NNi<sub>4</sub> [P-43m]; revPBE (remark: doubtful: it includes the strain energy of another functional's geometry); formation energy from the elements: 0.2 eV/atom
Co<sub>2</sub>Si [Fm-3m]; GGA-PBE; net magnetization: 0.2 Bohr magnetons per atom
In3GaTe2Se2 [P3m1], +0.5% biaxial strain in the (0001) plane; PBE+D3(BJ); average volume per atom: 31 Å3/atom
layered hexagonal AlN; PBE0@PBE; calculated lowest direct bandgap: 5.334 eV; vs experiment: AlN (F-43m): smallest direct gap 5.93 eV (film, spectroscopic ellipsometry)
Au3CuSn4 [C2/m]; r²SCAN; average volume per atom: 22 Å3/atom
HfZrS4 [P-3m1], -1.2% biaxial strain in the (0001) plane; PBE+D3(BJ); reciprocal of the direction-averaged inverse hole effective mass: 0.622 m₀; total energy per atom referenced to zero strain: 3.482 meV per atom; half-trace of the in-plane stress tensor (compression negative): -2.092 GPa
ordered Si<sub>0.5</sub>Sn<sub>0.5</sub> [Pmma], under biaxial strain of -2.4% in the (001) plane; GGA-PBEsol; lattice parameter along the a axis: 4.054 Å; lattice parameter b: 4.147 Å; lattice constant c: 6.152 Å; density ρ: 4.713 g/cm³; ⟨d<sub>NN</sub>⟩: 2.482 Å; minimum first-shell coordination distance d<sub>min</sub> of Si: 2.397 Å
CuF<sub>2</sub>, atomically thin sheet; rSCAN; VBM depth below vacuum: 8.0 eV
L12 MnZn<sub>3</sub> [Pm-3m], FM ordering; RPBE (remark: doubtful: it includes the strain energy of another functional's geometry); formation energy from the elements: 0.0 eV/atom
ordered ZnSn<sub>0.5</sub>Ge<sub>0.5</sub>O<sub>3</sub> [R3], uniaxial [0001] strain of -1.5%; GGA-PBEsol; average volume per atom: 10 Å3/atom
CNNbTi [R3m]; GGA-PBE; DOS within ~0.2 eV of E<sub>F</sub>: 0.342 states/eV per atom; mean Fermi velocity ⟨v<sub>F</sub>⟩: 6.388 10⁵ m/s
VPtNi [Pmmm], +3% biaxial strain in the (001) plane; WC; DOS within ~0.2 eV of E<sub>F</sub>: 0.895 states/eV per atom
InGaBi2 [P3m1]; SevenNet-l3i5 (machine-learned potential); average volume per atom: 37 Å3/atom
ordered Na<sub>0.5</sub>Li<sub>0.5</sub>BaAs [P-62m], under biaxial strain of +3% in the (10-10) plane; BLYP; average electron effective mass: 0.19 m₀
LiZnN [F-43m], +1.6% biaxial strain in the (110) plane, other dimensions held; PBE+D3; total energy per atom referenced to zero strain: 4.944 meV per atom; half-trace of the in-plane stress tensor (compression negative): 4.402 GPa
ZrTiCo2Sb2 [P-4m2]; BLYP; lowest optical phonon frequency at Γ (imaginary shown as negative): 96.90 cm⁻¹